When trigonal Cu$_2$GaAlO$_4$ in P$\bar{3}$m1, trigonal (uniaxially strained by +1% along [11$\bar{2}$0], zero transverse strain) is calculated with GGA-PBEsol (remark: without LO-TO splitting), the highest zone-center phonon is 769 cm⁻¹. We ran GFN1-xTB (tight binding) on tetragonal InGa$_2$As$_3$ in I$\bar{4}$m2, tetragonal (-1.6% biaxial strain parallel to (001)) (remark: without LO-TO splitting) and found that its highest zone-center phonon is 244 cm⁻¹. We ran GFN1-xTB (tight binding) on tetragonal ordered Si$_{0.5}$Ge$_{0.25}$Sn$_{0.25}$ in P$\bar{4}$m2, tetragonal (under biaxial strain of +2% in the (001) plane, other dimensions fixed) (remark: without LO-TO splitting) and found that its highest zone-center phonon is 328 cm⁻¹. Experiment gives SnS2 (P-3m1) a highest zone-centre phonon of 339 cm⁻¹ (single crystal, room-temperature far-infrared reflectivity). When 2H-stannic sulfide in P$\bar{3}$m1, trigonal is calculated with vdW-DF-cx (remark: without LO-TO splitting), the highest zone-center phonon is 328 cm⁻¹. When cubic ordered Ga$_{0.75}$Al$_{0.25}$N in P$\bar{4}$3m, cubic (+0.8% biaxial strain parallel to (001)) is calculated with GFN1-xTB (tight binding) (remark: without LO-TO splitting), the highest zone-center phonon is 470 cm⁻¹. We ran r²SCAN on orthorhombic In$_3$GaPSb$_2$As in Pmm2, orthorhombic (remark: without LO-TO splitting) and found that its highest zone-center phonon is 301 cm⁻¹. When HfSiC2 in P63mc is calculated with PET-MAD-S 1.6+D3(BJ) (machine-learned potential) (remark: without LO-TO splitting), the highest zone-center phonon is 898 cm⁻¹. When unstrained K2SiF6 (cubic, Fm-3m) is measured, the highest zone-centre phonon is 722 cm⁻¹ (powder, infrared and INS). When cubic K2SiF6 in Fm-3m (+3% uniaxial strain along [111]) is calculated with r²SCAN (remark: without LO-TO splitting), the highest zone-center phonon is 735 cm⁻¹. In experiments on Ge0.25Si0.75 (diamond-type random alloy, Fd-3m), the highest zone-centre phonon is 502 cm⁻¹ (film, 300 K, Raman scattering). When tetragonal ordered Ge$_{0.25}$Si$_{0.75}$ in P$\bar{4}$m2, tetragonal (+2% biaxial strain parallel to (100)) is calculated with r²SCAN (remark: without LO-TO splitting), the highest zone-center phonon is 483 cm⁻¹. In the lab, GaAs (P63mc) shows a highest zone-centre phonon of 267 cm⁻¹ (nanostructure, Raman scattering at room temperature). When wurtzite gallium monoarsenide in P6$_3$mc, hexagonal is calculated with PET-OMat-S+D3(BJ) (machine-learned potential) (remark: without LO-TO splitting), the highest zone-center phonon is 263 cm⁻¹. When orthorhombic ordered Ge$_{0.5}$Sn$_{0.5}$O$_2$ in Cmmm, orthorhombic is calculated with GGA-PBEsol (remark: without LO-TO splitting), the highest zone-center phonon is 773 cm⁻¹. We ran LDA on tetragonal AuZr$_2$ in I4/mmm, tetragonal (remark: without LO-TO splitting) and found that its highest zone-center phonon is 215 cm⁻¹. When orthorhombic VInCs4P4 in I222 is calculated with MACE-MPA-0 (machine-learned potential) (remark: without LO-TO splitting), the highest zone-center phonon is 332 cm⁻¹. In the lab, Si0.5Ge0.5 (diamond-type random alloy, Fd-3m) shows a highest zone-centre phonon of 490 cm⁻¹ (film, 300 K, Raman scattering). We ran Tersoff (force field) on orthorhombic ordered Si$_{0.5}$Ge$_{0.5}$ in Pmma, orthorhombic (uniaxial strain ∥ [001]: +2.4%) (remark: without LO-TO splitting) and found that its highest zone-center phonon is 503 cm⁻¹. When trigonal LaYAl$_2$O$_6$ in P$\bar{3}$m1, trigonal is calculated with MACE-MPA-0 (machine-learned potential) (remark: without LO-TO splitting), the highest zone-center phonon is 840 cm⁻¹. We ran vdW-DF-C09 on cubic RbCdCl3 in Pm-3m (on the lattice of CsCdCl3) (remark: without LO-TO splitting) and found that its highest zone-center phonon is 245 cm⁻¹. When ZnGeN2 (Pna21) is measured, the highest zone-centre phonon is 785.9 cm⁻¹ (single crystal, polarized micro-Raman). When orthorhombic zinc germanium dinitride in Ima2, orthorhombic is calculated with PET-OMat-S (machine-learned potential) (remark: without LO-TO splitting), the highest zone-center phonon is 825 cm⁻¹. When hexagonal Zr$_4$AlN$_3$ in P6$_3$/mmc, hexagonal is calculated with SevenNet-l3i5 (machine-learned potential) (remark: without LO-TO splitting), the highest zone-center phonon is 463 cm⁻¹. We ran GFN1-xTB (tight binding) on hexagonal NbW$_3$Se$_8$ in P$\bar{6}$m2, hexagonal (remark: without LO-TO splitting) and found that its highest zone-center phonon is 309 cm⁻¹. When AgCl (Fm-3m) is measured, the highest zone-centre phonon is 105 cm⁻¹ (290 K, far-infrared reflection). When B1 silver monochloride is calculated with GGA-PBEsol (remark: without LO-TO splitting), the highest zone-center phonon is 118 cm⁻¹. When TiNbRu2 in P4/mmm (-2.25% uniaxial strain along [110]) is calculated with GGA-PBEsol (remark: without LO-TO splitting), the highest zone-center phonon is 300 cm⁻¹. When orthorhombic RuNiAl$_2$ in Pmn2$_1$, orthorhombic is calculated with MACE-MPA-0 (machine-learned potential) (remark: doubtful: it relaxed to a cell whose proportions differ from the given one's by over 8%; without LO-TO splitting), the highest zone-center phonon is 356 cm⁻¹. We ran MACE-MPA-0 (machine-learned potential) on Cu2GeO2 in C2/c (remark: without LO-TO splitting) and found that its highest zone-center phonon is 528 cm⁻¹. When SnSiO4 in P21 is calculated with MACE-MPA-0 (machine-learned potential) (remark: without LO-TO splitting), the highest zone-center phonon is 1112 cm⁻¹.